{"compound": "RbKSrCr2O8", "space_group": "R3m, #160", "system": "(0001) biaxial strain, ε = +1.5%", "method": "r²SCAN", "remark": "doubtful", "hole effective mass m_h* harmonically averaged over directions [m₀]": 3.024}
{"compound": "MgCd2Te3", "space_group": "Cm, #8", "system": "keeping the MgZn2Te3 lattice", "method": "HSE06", "calculated minimum direct band gap [eV]": 2.670}
{"compound": "RbNa5As2", "space_group": "Immm", "method": "r²SCAN", "volume per atom [Å³ per atom]": 32.1}
{"compound": "CuCdGe2As4", "space_group": "I-4, #82", "system": "(001) biaxial strain, ε = +1.2%", "method": "r²SCAN", "perpendicular strain ε_⊥ along the (001) normal [%]": -1.595}
{"compound": "La4IrRh3Au2", "space_group": "Cm, #8", "system": "+1.5% axial strain in the [100] direction", "method": "HSE06", "calculated VBM–CBM gap [eV]": 0.00}
{"compound": "B2 RhIn", "system": "(001) biaxial strain, ε = -1.5%", "method": "PBEsol", "remark": "doubtful", "strain-induced change in total energy [meV atom⁻¹]": -5.017}
{"compound": "Pt4ZnO8", "space_group": "R-3m, #166", "method": "r²SCAN", "electronic density of states near the Fermi level (within about 0.4 eV) [states/eV per atom]": 0.452}
{"compound": "L12 TiAl3", "space_group": "Pm-3m", "experiment": "TiAl3 (I4/mmm): bulk modulus 97 GPa (ultrasonic pulse echo)", "method": "EAM (force field)", "bulk modulus B [GPa]": 50}
{"compound": "ordered Ba0.5Sr0.5TlI3", "space_group": "R3, #146", "method": "PBEsol", "remark": "without LO-TO splitting", "maximum zone-center phonon frequency (no LO-TO splitting) [1/cm]": 117}
{"compound": "C5H5NO3S", "space_group": "P21/c, #14", "system": "2 GPa", "method": "LDA", "remark": "doubtful", "hole effective mass m_h* harmonically averaged over directions [m₀]": 8.147}
{"compound": "RuCo3Ag", "space_group": "R3m, #160", "system": "4 GPa", "method": "PBEsol", "calculated VBM–CBM gap [eV]": 0.00}
{"compound": "Au5AgSb", "space_group": "P4/mmm, #123", "system": "(100) biaxial strain, ε = -1.5%", "method": "r²SCAN", "volume per atom [Å³ per atom]": 19.6}
{"compound": "RuInO4", "space_group": "P21/c, #14", "system": "biaxially strained by +3% in the (001) plane, cell otherwise fixed", "method": "PBEsol+DMFT", "calculated VBM–CBM gap [eV]": 0.65}
{"compound": "EuRu2SiP", "space_group": "I4mm", "method": "PET-OMat-S (machine-learned potential)", "minimum optical phonon frequency ω_min at the Γ point (imaginary modes negative) [1/cm]": 106.2}
{"compound": "PbSi6C3Ge4", "space_group": "Cm", "method": "PBEsol", "electronic density of states near the Fermi level (within about 0.4 eV) [states/eV per atom]": 0.188}
{"compound": "AgBiTe2", "space_group": "R-3m", "system": "started as R-3m", "experiment": "AgBiTe2 (phase not stated): density 8.14 g/cm³ (X-ray density)", "method": "PBEsol", "density [g/cc]": 8.486, "average nearest-neighbor distance [Å]": 2.992, "a-axis length [Å]": 4.341, "unit cell dimension c [Å]": 20.58, "closest interatomic contact involving bismuth [Å]": 3.135}